DFT results

compound; symmetry; case; theory; result
(121) SnZnCuAgTe4 surface; I-4; -; r2SCAN+rVV10; surface energy 0.5 J/m2
NbGe; Immm; (011) surface; r2SCAN meta-GGA; work function 4.5 eV
Ir2NaO6; P-31m; neutral vacancy on the O sublattice (V_O), under oxygen-rich conditions; r2SCAN meta-GGA; defect formation energy 2.6 eV
monoclinic Dy2O3; C2/m; interstitial N; the study of a defect (r2SCAN, against HSE06's band edges); "defect's formation energy in mid-gap, under the growth that favours it 4.69 eV; interstitial's formation energy in mid-gap, from its element 3.66 eV"
CuYGe; P63/mmc; -; r2SCAN meta-GGA; energy of formation -0.8 eV/atom
Al4Ta2C5; R-3m; interstitial C (C_i); r2SCAN meta-GGA; "binding energy of one added C atom -3.75 eV; volume that one added C atom takes up 3.4 Å³; change of the cell's net moment with one C atom added 0.00 μB"
OsLa16Si11; P-4; NM calculation; r2SCAN meta-GGA; "density 5.60 g/cm³; cohesive energy 5.06 eV/atom; states at Fermi level 0.186 per eV per atom"
(31-3) Zn2Au5Ag5 surface; C2/m; -; r2SCAN meta-GGA; surface energy 0.9 J/m2
Nd2Te5; Cmcm; -; r2SCAN+rVV10; "elongation of the equilibrium shape 1; flatness of the equilibrium shape 3.065; share of the equilibrium shape on its main form of face 57 %; mean surface energy of the equilibrium shape 0.34 J/m²; formation energy of a 5 nm particle -1.203 eV per atom; sphericity of the equilibrium shape 0.74"
BiSc2O; P4/nmm; pH: 7; a Pourbaix diagram (r2SCAN+rVV10, with tabulated energies of ions and oxides); "driving force to decompose in water at pH 7 and 1.23 V 3.38 eV per atom; share of its atoms other than O and H that dissolve or leave as gas at pH 7 and 1.23 V 0.00 %; volume of the solids with oxygen that it turns into at pH 7 and 1.23 V, over its own 1.4"
Ca8Ge7AsO24; P-1; -; DFT (PBEsol); energy of formation -2.3 eV/atom
rock-salt CdS; Fm-3m; anion: S; r2SCAN meta-GGA; energy of hydrolysis to H2S 0.53 eV per H₂O
Tm4Rh7Ge6; Im-3m; -; r2SCAN meta-GGA; "shear modulus 90 GPa; Young's modulus 225 GPa"
Ta3B2; P4/mbm; -; DFT-LDA; net moment 0.0 μB/atom
In4CdSb4Se; Cm; -; r2SCAN+rVV10; volume 33 Å³/atom
(112) Ag2PdSc surface; I4/mmm; -; r2SCAN meta-GGA; work function 4.2 eV